Simulation summary

With MACE-MPA-0 (machine-learned potential), we obtain for VO2 (I41/amd) an average volume per atom of 11.6 Å^3/atom. When VO2 (P21/c) is measured, the volume is 9.84 Å³/atom (diffraction).